LDA run on Cl6CsInKLu (R3) (remark: doubtful) finished: hole mass (harmonic mean over directions) = 0.983 m_e
TM run on Ba6Se3Te2S (C2/m) finished: volume = 38 Å³ per atom
r2SCAN+rVV10 run on BaAg4As2 (R-3m) (remark: doubtful: it includes the strain energy of another functional's geometry) finished: energy of formation = -0.4 eV per atom
r2SCAN+D3(BJ) run on BeBrI3Zn (P1) finished: energy of formation = -1.0 eV per atom
PBEsol run on Co2Si4VWZr2 (C222) finished: volume = 15 Å³ per atom
r2SCAN-L run on NiO2Pd (R-3m), biaxially strained by +0.5% in the (0001) plane finished: calculated band gap = 0.0 eV
r2SCAN run on Cu2TiTe3 (Imm2) (remark: without LO-TO splitting) finished: top optical phonon = 280 cm⁻¹
HSE12s run on C2Mg4SbSn (P-6m2) finished: calculated band gap = 0.0 eV
SOGGA11-X run on TaS2H (R3m) finished: calculated band gap = 4.4 eV
HISS run on Ge2HfMo2Zr (I4mm) finished: volume = 17 Å³ per atom
PBEsol run on InGa3PSb3 (Pmm2), on the lattice of InAl3PSb3 (remark: without LO-TO splitting) finished: top optical phonon = 296 cm⁻¹
r2SCAN+SOC run on Cl6CsSrTl (P312) (remark: doubtful) finished: hole mass (harmonic mean over directions) = 5.703 m_e
r2SCAN run on BGaInP3 (Cm) finished: lattice constant a = 12.41 Å, lattice constant b = 3.684 Å, lattice constant c = 5.406 Å, density = 4.300 g/cm³, mean distance to the nearest neighbour = 2.151 Å, β of the conventional cell = 115.8 °
r2SCAN run on argutite (GeO2), uniaxial strain ∥ [001]: +1% finished: lattice constant a = 4.399 Å, lattice constant c = 2.907 Å, density = 6.176 g/cm³, mean distance to the nearest neighbour = 1.890 Å, shortest distance from O to its first shell of neighbours = 1.890 Å, longest distance from O to its first shell of neighbours = 1.902 Å [experiment: unstrained GeO2 (rutile, P42/mnm): a = 4.403, c = 2.866 Å; unstrained GeO2 (α, tetragonal, P42/mnm): density 6.239 g/cm³ (293 K)]
PBEsol+DMFT run on Ru2Pt3 (R-3m) finished: largest lasting moment of a d shell in the paramagnet = 0.122 μB, largest instantaneous moment of a d shell = 1.607 μB, mass enhancement of the quasiparticles = 1.089
SCAN run on MgS2 (Pa-3) finished: volume = 19 Å³ per atom
HSE06 run on SrZnO2 (R-3m), at 3 GPa finished: volume = 18 Å³ per atom [experiment: SrZnO2 (Pnma) at ambient pressure: volume 13.90 Å³/atom (diffraction)]
LDA run on Cd2Zn2STe2Se (Pm) (remark: doubtful: it includes the strain energy of another functional's geometry) finished: energy of formation = -0.5 eV per atom
PBEsol run on Ac2Cs2S3Se (Pm), uniaxial strain ∥ [100]: +1.6% finished: volume = 35 Å³ per atom
HSE06 run on CdZn3O4 (R3m) finished: volume = 13 Å³ per atom
MN15-L run on ordered Sn0.25Ge0.125Si0.625 (P-42m), uniaxial strain ∥ [110]: +3% finished: calculated band gap = 0.4 eV
PBEsol run on KMg4P3 (P4/mmm) finished: mean electron mass = 0.40 electron masses
PBEsol run on Cl5Rb2Sc (P4/mmm) (remark: doubtful) finished: mean electron mass = 2.55 electron masses
PBEsol run on CGe2Si5 (Pmm2) finished: energy of formation = 0.2 eV per atom